LDA+U gives Ba₂BiErO₆ (space group Fm3̄m, no. 225) a largest local magnetic moment (spin contribution) of 2.934 Bohr magnetons.

HISS predicts that CuGe₃NiO₈ (space group Cm, no. 8) (-2.25% (100) biaxial strain, out-of-plane dimension fixed) has a largest local magnetic moment (spin contribution) of 1.749 Bohr magnetons, a strain energy E_s of 18.34 meV atom⁻¹ and a mean in-plane stress σ_∥ (positive = tensile) of -13.57 GPa.

LDA predicts that AgInMn₂Te₄ (space group I4̄2m, no. 121) (biaxial ε_∥ = -0.75%, (001) plane) has a largest local magnetic moment (spin contribution) of 4.587 Bohr magnetons.

HSE06 predicts that Ba₂LaO₆Ru (space group R3̄, no. 148) (biaxial ε_∥ = +0.75%, (0001) plane) (remark: not the ground state) has a largest local magnetic moment (spin contribution) of 1.891 Bohr magnetons, a strain energy E_s of 1.045 meV atom⁻¹ and a mean in-plane stress σ_∥ (positive = tensile) of 1.451 GPa. In experiments on unstrained Ba2LaO6Ru (P-1), the ordered moment is 1.96 μB (powder, for Ru, neutron diffraction).

HSE06 predicts that Ni2GeO4 (space group Fd-3m) (+2% biaxial strain in the (001) plane, other dimensions held) has a largest local magnetic moment (spin contribution) of 1.748 Bohr magnetons, a strain energy E_s of 11.00 meV atom⁻¹ and a mean in-plane stress σ_∥ (positive = tensile) of 8.428 GPa. As measured, unstrained Ni2GeO4 (spinel, Fd-3m) has an ordered moment of 2.2 μB (for Ni, neutron diffraction).

GGA-PBEsol predicts that brannerite-type CuV2O6 (space group C2/m) has a largest local magnetic moment (spin contribution) of 0.575 Bohr magnetons. Experimentally, CuV2O6 (triclinic, P-1) has an ordered moment of 0.7 μB (for Cu, 0 K, powder neutron diffraction with NMR extrapolation).

WC predicts that Cl₆Fr₂Mn (space group Fm3̄m, no. 225) has a largest local magnetic moment (spin contribution) of 2.800 Bohr magnetons.

r²SCAN gives AuCsMnTe₂ (space group Cmme, no. 67) (constrained to the CsAuHgTe₂ lattice) a largest local magnetic moment (spin contribution) of 4.571 Bohr magnetons.

r2SCAN+rVV10 predicts that C₅CrSi₃Ti (space group P3m1, no. 156) has a largest local magnetic moment (spin contribution) of 1.803 Bohr magnetons.

r²SCAN predicts that FeCu3C6N6 (space group P-31m) has a largest local magnetic moment (spin contribution) of 0.494 Bohr magnetons.

r²SCAN predicts that F₆FrOs (space group R3̄m, no. 166) (biaxial ε_∥ = +1%, (101̄0) plane) has a largest local magnetic moment (spin contribution) of 1.676 Bohr magnetons, a strain energy E_s of 0.354 meV atom⁻¹ and a mean in-plane stress σ_∥ (positive = tensile) of 0.296 GPa.

TASK predicts that NiO₄W (space group P2/c, no. 13) (biaxial ε_∥ = +1%, (001) plane) (remark: not the ground state) has a largest local magnetic moment (spin contribution) of 1.718 Bohr magnetons. As measured, NiO4W (P2/c) has an ordered moment of 2.25 μB (for Ni, by neutron diffraction, on a single crystal).

HSE06+D3(BJ) gives S₃SeVZr (space group Cm, no. 8) a largest local magnetic moment (spin contribution) of 1.103 Bohr magnetons.

r2SCAN+D3(BJ)-ATM predicts that IrLa₆O₁₂ (space group R3̄, no. 148) (ε_[0001] = +1.6%, uniaxial) has a largest local magnetic moment (spin contribution) of 1.398 Bohr magnetons, a strain energy E_s of 1.946 meV atom⁻¹ and a uniaxial stress (tension positive) of 2.405 GPa.

PBEsol+SOC gives Tl2MnSnS4 (space group I-42m) a largest local magnetic moment (spin contribution) of 4.210 Bohr magnetons and a largest magnitude of the atomic orbital moment μ_L of 0.005 Bohr magnetons.

mBJ gives BaCrO₆SrTa (space group F4̄3m, no. 216) (under an applied pressure of 6 GPa) (remark: not the ground state) a largest local magnetic moment (spin contribution) of 2.692 Bohr magnetons.